Calculations on a (112̄0)-oriented ordered In₀.₄Ga₀.₂Al₀.₄Sb surface in No. 160 (4.5 Å slab) with PBE yield an electron affinity of 3.8 eV.

With LDA, we obtain for a (110)-oriented Cr₂MoN₂Nb surface in No. 99 (6.4 Å slab) (remark: doubtful) a work function of 4.2 eV.

With r2SCAN, we obtain for LaNi4Al in P-6m2 a density of states within about 0.4 eV of the Fermi level of 0.635 states/eV per atom.

Calculations on a (101̄0)-oriented BaCu surface in No. 194 (7.8 Å slab) with PBE yield a work function of 2.7 eV. Experiment gives BaCu (P63/mmc) a work function of 2.5 eV.

With SCAN, we obtain for a (110)-oriented ordered Ge₀.₅Si₀.₅O₂ surface in No. 20 (15.0 Å slab) an electron affinity of 3.7 eV.

With r2SCAN, we obtain for N substituting for O (site 1 of 2) in HfZrSi2O8 in I-4m2 (12.5% N) a net spin moment of the cell of 1 μB and a largest spin moment on one atom of 0.558 μB.

With PET-OMAD-S+D3(BJ) (machine-learned potential), we obtain for a freestanding sheet of ordered Mg₀.₅Hg₀.₅I₂ in No. 11 (1-layer) a cleavage energy of 0.3 J/m².

Calculations on ordered GaTe₀.₂₅Se₀.₇₅ in No. 156 with HSE06@PBE yield a calculated widest gap near the Fermi level of 1.168 eV and a calculated gap between filled and empty levels of 1.168 eV.

Calculations on ordered Sr₂Mo₀.₅W₀.₅CrO₆ in No. 139 with PET-OMat-S (machine-learned potential) (remark: not the ground state) yield a shear modulus (Hill average) of 86.11 GPa, a Young's modulus (Hill average) of 216.8 GPa, a highest zone-centre vibration of the computed cell of 888.3 cm⁻¹, a Poisson's ratio (Hill average) of 0.259, a longitudinal speed of sound in a polycrystal of 6.650 km/s and a transverse speed of sound in a polycrystal of 3.793 km/s.

With PBE, we obtain for the (110) surface of zinc-blende SiGe in F-43m (7.9 Å film, hydrogen-capped) a surface energy relative to the bulk and H2 molecules of 0.233 J/m².

With PBEsol, we obtain for a (100)-oriented PtSi₂Zr surface in No. 31 (6.1 Å slab) a mean distance to the nearest neighbour of 2.533 Å, a distance between the film's outermost nuclei of 4.316 Å and a shortest distance between two atoms of 2.438 Å.

Calculations on Pd5InP in P4/mmm with PBE yield a density of states within about 0.4 eV of the Fermi level of 0.229 states/eV per atom.